Simulation summary

compound & space group & system & method & remark & result & lab value \\
\hline
CaSn2Te3 & #71 & (100) surface plane, t_film = 11.2 Å & DFT (PBEsol) & - & calculated smallest valence-to-conduction band gap at the same k-point 0.357 eV & - \\
InAlS2Se & #36 & atomically thin sheet, 1-layer slab & HSE12 & - & calculated smallest valence-to-conduction band gap at the same k-point 3.512 eV & - \\
aluminum monotelluride & #12 & atomically thin sheet, thickness of 2 layers & HSE06@PBE & - & calculated smallest valence-to-conduction band gap at the same k-point 2.481 eV & - \\
MgSi2O5 & Cmcm & (001) surface, 19.2 Å film & HSE06 hybrid DFT & - & calculated smallest valence-to-conduction band gap at the same k-point 5.353 eV & - \\
Lu2TlF7 & #65 & (100) surface plane, t_film = 6.9 Å & HISS & - & calculated smallest valence-to-conduction band gap at the same k-point 7.402 eV & - \\
ordered Ga0.5Al0.5Sb & #31 & (100) surface plane, t_film = 8.7 Å & HSE06 hybrid DFT & - & calculated smallest valence-to-conduction band gap at the same k-point 1.904 eV & - \\
indium arsenide & #136 & (001) surface plane, t_film = 8.6 Å & HSE06 hybrid DFT & - & calculated smallest valence-to-conduction band gap at the same k-point 1.340 eV & bulk InAs (F-43m): band gap 0.36 eV \\
Zn3SSe2 & #119 & (100) surface plane, t_film = 7.8 Å & DFT (PBEsol) & - & calculated smallest valence-to-conduction band gap at the same k-point 2.007 eV & - \\
MgCdHgS3 & - & (010) surface slab, approximately 8 Å in thickness, {100}-oriented in the parent tetragonal frame, tellurium in place of the outermost sulfur & HSE06 hybrid DFT & - & calculated smallest valence-to-conduction band gap at the same k-point 1.576 eV & - \\
Cu2MoSe4 & #121 & - & optPBE-vdW & - & calculated smallest valence-to-conduction band gap at the same k-point 1.119 eV & - \\
Ag3PTe4 & #31 & (100) surface plane, t_film = 17.3 Å & HSE06 hybrid DFT & - & calculated smallest valence-to-conduction band gap at the same k-point 1.307 eV & - \\
bismuth tellurochloride & #186 & - & rev-vdW-DF2 & - & calculated smallest valence-to-conduction band gap at the same k-point 1.165 eV & band gap 0.77 eV (an absorption edge that doping may raise slightly, at 5 K, by infrared transmission, on thin flakes) \\
MgBeCd2Te4 & #8 & (010) surface plane, t_film = 6.6 Å & HSE06 hybrid DFT & - & calculated smallest valence-to-conduction band gap at the same k-point 2.614 eV & - \\
calcium stannate & #148 & (11-20) surface plane, t_film = 5.5 Å & HSE06 hybrid DFT & - & calculated smallest valence-to-conduction band gap at the same k-point 3.974 eV & - \\
MgAg2GeO4 & I-4 & - & HSE12s & - & calculated smallest valence-to-conduction band gap at the same k-point 2.426 eV; hole effective mass (harmonic mean over directions) 2.483 m0 & - \\
ordered In0.5Ga0.5S0.5Se0.5 & #31 & - & r2SCAN meta-GGA & doubtful: it relaxed to a cell whose proportions differ from the given one's by over 8% & calculated smallest valence-to-conduction band gap at the same k-point 2.133 eV & - \\
MgZn2S2Se & #44 & (010) surface plane, t_film = 11.8 Å & r2SCAN meta-GGA & - & calculated smallest valence-to-conduction band gap at the same k-point 2.748 eV & - \\
KAgF6 & #166 & (11-20) surface plane, t_film = 7.7 Å & DFT-LDA & - & calculated smallest valence-to-conduction band gap at the same k-point 0.998 eV & - \\
AgCuIn2Te4 & I-42m & - & N12-SX & - & calculated smallest valence-to-conduction band gap at the same k-point 0.672 eV & - \\
SrMg2P2O8 & #147 & (10-11) surface plane, t_film = 7.8 Å & r2SCAN meta-GGA & - & calculated smallest valence-to-conduction band gap at the same k-point 5.021 eV & - \\
Sn2Ge3C & #44 & (100) surface plane, t_film = 7.8 Å & r2SCAN meta-GGA & - & calculated smallest valence-to-conduction band gap at the same k-point 0.412 eV & - \\
Ca2Ni3O8 & #12 & (110) surface plane, t_film = 5.0 Å & HSEsol & - & calculated smallest valence-to-conduction band gap at the same k-point 1.944 eV & - \\
Pb2Cd2SnSe5 & R-3m & - & SCAN & - & calculated smallest valence-to-conduction band gap at the same k-point 0.721 eV & - \\
SrPdF6 & #166 & (11-20) surface plane, t_film = 10.9 Å & HSE06 hybrid DFT & - & calculated smallest valence-to-conduction band gap at the same k-point 4.105 eV & - \\